Computed values

Sr3Ta2TiO9 [P-3m1]
functional: DFT-HSE06
remark: without LO-TO splitting
highest phonon wavenumber at q = 0 (without LO–TO splitting): 763 cm^-1

CuAg5 [Cmmm], +3% biaxial strain in the (001) plane
functional: MS0
theoretical energy gap: 0.0 eV

CuPtO$_{3}$ [#65]
functional: MACE-MPA-0 (machine-learned potential)
arithmetic mean of the Voigt and Reuss shear moduli: 39.79 GPa
Young's modulus E in the Hill approximation: 109.1 GPa
VRH Poisson's ratio: 0.371
longitudinal acoustic velocity (polycrystalline average): 4.598 km/s
polycrystalline shear wave velocity: 2.084 km/s
elastic Debye temperature θ$_{D}$: 313.5 K

Cd$_{3}$HgS$_{2}$Se$_{2}$ [#160], +0.8% biaxial strain parallel to (11$\bar{2}$0)
functional: DFT-PBEsol
V/N: 27 Å³/atom

Rh$_{7}$Co [#225]
functional: DFT-HSE06
remark: not the ground state
magnetic moment per atom: 0.4 μB per atom

LaClAt$_{2}$ [#160], +3% biaxial strain parallel to (0001)
functional: WC
hole conductivity effective mass (directional harmonic mean): 0.526 m_0

Sn$_{2}$GeSSe$_{5}$ [#156]
functional: rVV10
theoretical energy gap: 0.0 eV

chalcopyrite CuBSe2 [I-42d], +1% biaxial strain in the (100) plane
functional: DFT-HSE06
c lattice constant: 9.674 Å
volumetric mass density: 5.629 g/cc
average nearest-neighbor distance: 2.166 Å
smallest first-neighbour distance of boron: 2.082 Å
longest B bond length in the first coordination shell: 2.089 Å
ε$_{zz}$ (z normal to the (100) plane): -0.944 %

C12H4P2Se2 [P-1]
functional: HSEsol
theoretical energy gap: 1.4 eV

Ta3W2 [I4/mmm]
functional: BLYP
V/N: 18 Å³/atom

NiPtGe$_{4}$ [#18]
functional: DFT-r2SCAN
cell length a: 5.710 Å
unit cell dimension b: 6.015 Å
c lattice constant: 5.800 Å
volumetric mass density: 9.075 g/cc
average nearest-neighbor distance: 2.423 Å

gadolinium dicarbide [#12]
functional: DFT-HSE06
lowest zone-center optical phonon frequency (negative if imaginary): 109.2 cm^-1

ScTi$_{2}$Fe$_{3}$ [#123]
functional: DFT-PBEsol
density of states within about 0.2 eV of the Fermi energy: 0.727 states/eV per atom

NbPt$_{2}$Se$_{3}$Te$_{3}$ [#8], P = 4 GPa
functional: rVV10
theoretical energy gap: 0.0 eV

K2NiF4-type Ca2GeO4 [I4/mmm]
functional: DFT-r2SCAN
V/N: 12 Å³/atom
measured: Ca2GeO4 (Pnma): volume = 14.46 Å³/atom (295 K, diffraction)

TiNbCo4 [P4122]
functional: DFT-PBEsol
density of states within about 0.4 eV of the Fermi energy: 1.440 states/eV per atom
spin polarization near E$_{F}$: -6.40 %
highest spin moment of any atom: 0.247 μ_B
energy per atom referenced to the F$\bar{4}$3m atomic arrangement: 1.044 meV per atom